Simulation summary

Compound	Symmetry	System	Theory	Remark	Result	measured
rhombohedral bismuth(III) telluride	R-3m	under uniaxial strain of +2.4% in the [0001] direction, other dimensions fixed	HISS	-	calculated direct gap E_g,dir 1.130 eV; reciprocal of the direction-averaged inverse hole effective mass 0.269 m_e	unstrained Bi2Te3 (R-3m): smallest direct gap 0.18 eV, hole mass 0.2 m_e (300 K)
3R-molybdenum(IV) sulfide	-	shear strain of +4.5% between the [1-100] and [0001] directions	HSE06+D3	-	calculated direct gap E_g,dir 2.293 eV; reciprocal of the direction-averaged inverse hole effective mass 0.710 m_e; ΔE vs. the undeformed cell 1.741 meV per atom; shearing stress 0.735 GPa	unstrained MoS2 (2H, P63/mmc): hole mass 0.8 m_e (in the basal plane, 20 K, ARPES)
AgAlBaF6	P312	-	PBEsol	-	calculated direct gap E_g,dir 2.936 eV	-
calcium fluorotitanate	Fm-3m	-	PBEsol	-	calculated direct gap E_g,dir 4.872 eV	-
AgAl2Cu3Ga2Te8	C2	-0.8% isotropic strain within the (001) plane	HSE06	-	calculated direct gap E_g,dir 0.974 eV; ΔE vs. the undeformed cell 0.617 meV per atom; avg. in-plane stress (+ = tension) -0.791 GPa	-
chalcopyrite silver gallium ditelluride	-	2 GPa	PBEsol	-	calculated direct gap E_g,dir 0.403 eV	AgGaTe2 (I-42d) at ambient pressure: band gap 1.36 eV
elemental nitrogen	Immm	3 GPa	HSE06+D3	-	calculated direct gap E_g,dir 9.322 eV; median optical transition energy 13.50 eV	N2 (Pa-3): optical gap 8.5 eV (film, 6 K, VUV absorption)
Cu2ScTe4Y	P2/m	-	SCAN0	-	calculated direct gap E_g,dir 2.022 eV; median optical transition energy 4.898 eV	-
B4CCl6O	R3m	0.5 GPa	HSE06+D3	-	calculated direct gap E_g,dir 5.452 eV	-
cesium lead tribromide	Cmcm	+1% uniaxial deformation along [100]	N12	-	calculated direct gap E_g,dir 2.923 eV	-
As4N6O	Pnnm	lattice fixed to that of P4N6O	B1WC	-	calculated direct gap E_g,dir 3.824 eV	-
Cu6TaVTe8	P-4m2	+2% biaxial strain in the (110) plane	vdW-DF2	-	calculated direct gap E_g,dir 0.820 eV	-
AsGa5InSb5	P3m1	-	PBEsol0	-	calculated direct gap E_g,dir 1.137 eV	-
LuAlCl6	C2	-	HSE06+D3	-	calculated direct gap E_g,dir 6.257 eV	-
Sn2H2Cl4	P21/c	-1% biaxial strain in the (001) plane	HSE06	-	calculated direct gap E_g,dir 4.367 eV	-
C8H8Br4	P21/c	+0.75% biaxial strain in the (001) plane	HSE06+D3	-	calculated direct gap E_g,dir 4.595 eV; reciprocal of the direction-averaged inverse hole effective mass 1.661 m_e; ΔE vs. the undeformed cell -0.010 meV per atom; avg. in-plane stress (+ = tension) 0.117 GPa	-
chromium(VI) fluoride	R-3	2 GPa	HSE06	-	calculated direct gap E_g,dir 3.167 eV	-
HgS2Se3Zn4	R3m	-	HSE06	-	calculated direct gap E_g,dir 1.843 eV	-
C6H2B2Cl2S4	P-1	-	PBEsol+D3(BJ)	-	calculated direct gap E_g,dir 3.061 eV	-
GePb4S5	I4	-1.6% isotropic strain within the (001) plane	HSE06	-	calculated direct gap E_g,dir 1.003 eV; median optical transition energy 3.437 eV	-
C8H6S2	P21/c	-	PBEsol+D3(BJ)	-	calculated direct gap E_g,dir 2.724 eV	-
MoO12W3	I4mm	under uniaxial strain of +2.4% in the [100] direction, other dimensions fixed	evGW0@r2SCAN	-	calculated direct gap E_g,dir 1.139 eV; median optical transition energy 5.242 eV	-
As2CsMg3PZn	Pmm2	-0.5% isotropic strain within the (010) plane	GW (G₀W₀@r2SCAN)	-	calculated direct gap E_g,dir 1.975 eV; median optical transition energy 5.039 eV	-
lithia	Pnma	-	PBEsol+D3(BJ)	-	calculated direct gap E_g,dir 5.683 eV	-
La7YO12	Pm	+1.6% biaxial strain in the (001) plane, other dimensions held	HSE06	-	calculated direct gap E_g,dir 4.245 eV; ΔE vs. the undeformed cell 5.342 meV per atom; avg. in-plane stress (+ = tension) 3.517 GPa	-
Al3Ga4In3P4Sb6	Cm	6 GPa	PBEsol	doubtful: the gap is so narrow that the bands may be crossed or inverted	calculated direct gap E_g,dir 0.102 eV	-
GaN6Sc2Y3	Pmm2	-	MVS	-	calculated direct gap E_g,dir 0.864 eV	-
LiNaTe2Zn	P3m1	+1.5% isotropic strain within the (0001) plane	HSE06	-	calculated direct gap E_g,dir 1.668 eV; reciprocal of the direction-averaged inverse hole effective mass 0.444 m_e; ΔE vs. the undeformed cell 2.459 meV per atom; avg. in-plane stress (+ = tension) 0.996 GPa	-
Mg6S5Se	C2/m	-	r2SCAN	-	calculated direct gap E_g,dir 3.307 eV	-
α-trilithium nitride	-	(0001)-plane biaxial strain: +2.4%, cell clamped out of plane	LDA	-	calculated direct gap E_g,dir 1.358 eV	-
CuGaTe2	Pm	+1.6% biaxial strain in the (001) plane, other dimensions held	HSE06+D3(BJ)	-	calculated direct gap E_g,dir 0.904 eV	unstrained CuGaTe2 (I-42d): band gap 1.2 eV
MgZnO2	I-42d	+1.5% biaxial strain in the (001) plane	GW (G₀W₀@PBE)	-	calculated direct gap E_g,dir 3.717 eV	MgZnO2 (alloy, P63mc): band gap 4.5 eV (film)